CaAgBr₄ (#140) was studied in r2SCAN, where its computed band gap equals 0.00 eV.

Experimentally, AgInTe2 (I-42d) at ambient pressure has a band gap of 1.03 eV. chalcopyrite silver indium telluride (P = 1 GPa) was studied in HSE12, where its computed band gap equals 1.31 eV.